Simulation summary

We ran PET-MAD-S 1.6 (machine-learned potential) on half-Heusler lithium zinc nitride and found that its atomic volume is 9.6 Å³/atom. In experiments on it, the volume is 9.67 Å³/atom (diffraction).

When LaTaO4 (lanthanum tantalate) (P-4m2, #115) is calculated with DFT-PBE, the atomic volume is 12.8 Å³/atom. Experiment gives LaTaO4 (Cmc21) a volume of 13.61 Å³/atom (diffraction).

When LiCuPbN2 (P-4m2) (at 4 GPa) is calculated with DFT (LDA), the atomic volume is 12.1 Å³/atom.

We ran PBE+U on KNa3Cr2F12 (P-4m2) and found that its atomic volume is 14.3 Å³/atom.

When Zn2GeO4 (zinc germanate) (I-42d, #122) is calculated with SevenNet-0+D3(BJ) (machine-learned potential), the atomic volume is 12.3 Å³/atom. Experiment gives Zn2GeO4 (R-3) a volume of 13.41 Å³/atom (diffraction).

We ran DFT-PBE on corundum-type titanium(III) oxide (R-3c, #167) and found that its atomic volume is 10.5 Å³/atom. When it is measured, the volume is 10.53 Å³/atom (diffraction).

We ran SevenNet-0 (machine-learned potential) on TiGeO4 (P-4m2, #115) (at 2 GPa) and found that its atomic volume is 10.2 Å³/atom.

We ran PET-OMAD-S (machine-learned potential) on ZrZn4Sb2As2 (P4/mmm, #123) (-1.5% biaxial strain in the (001) plane) and found that its atomic volume is 21.3 Å³/atom.

We ran PET-OMat-S (machine-learned potential) on MgFeSe2 (Cm) and found that its atomic volume is 25.1 Å³/atom.

We ran DFT-PBEsol on GeSb2Te4 (R-3m) (-2.4% biaxial strain in the (0001) plane) and found that its atomic volume is 28.4 Å³/atom.

When rock-salt hafnium nitride (Fm-3m, #225) (+2.4% biaxial strain in the (001) plane) is calculated with DFT-PBEsol, the atomic volume is 11.8 Å³/atom. As measured, unstrained HfN (Fm-3m) has a volume of 11.53 Å³/atom (diffraction).

When Sb2TeSe (R-3m, #166) is calculated with optB88-vdW (remark: doubtful: it relaxed to a cell whose proportions differ from the given one's by over 8%), the atomic volume is 30.3 Å³/atom.

We ran PET-OMat-S (machine-learned potential) on AlMn3 (I4/mmm, #139) and found that its atomic volume is 12.5 Å³/atom.

When Be2YNbSi2 (P-3m1) is calculated with MACE-MPA-0 (machine-learned potential), the atomic volume is 14.9 Å³/atom.

When Pt3Ta (Pmmn, #59) (-1% biaxial strain in the (001) plane) is calculated with PET-OMat-S (machine-learned potential), the atomic volume is 15.7 Å³/atom. In the lab, unstrained Pt3Ta (Pmmn) shows a volume of 15.39 Å³/atom (diffraction).

We ran DFT-PBE on cubic elpasolite VKRb2F6 (-3.6% uniaxial strain along [111]) and found that its atomic volume is 17.8 Å³/atom. As measured, unstrained VKRb2F6 (Fm-3m) has a volume of 17.36 Å³/atom (diffraction).

When Al5Cu4Ag (C2/m, #12) (+1.2% uniaxial strain along [010]) is calculated with DFT-PBE, the atomic volume is 15.0 Å³/atom.

We ran PET-OMat-S (machine-learned potential) on SnGeS2 (Cm) and found that its atomic volume is 23.4 Å³/atom.

When VSnS4 (Cmmm) (at 6 GPa) is calculated with SevenNet-0 (machine-learned potential), the atomic volume is 19.6 Å³/atom.

When PbGaPt6 (P4/mmm, #123) (+0.5% biaxial strain in the (100) plane) is calculated with DFT-r2SCAN, the atomic volume is 16.2 Å³/atom.

We ran PET-OMat-S (machine-learned potential) on Ga3ScC3 (P-6m2, #187) and found that its atomic volume is 14.3 Å³/atom.

When B2 RuAl (Pm-3m, #221) is calculated with DFT-PBE, the atomic volume is 13.5 Å³/atom. When RuAl (Pm-3m) is measured, the volume is 13.39 Å³/atom (diffraction).

When Ag4Sb4Se7S (R3m, #160) is calculated with DFT-PBEsol, the atomic volume is 22.5 Å³/atom.

When ZnMg2O3 (Immm, #71) is calculated with rigid-ion Morse (force field), the atomic volume is 9.4 Å³/atom.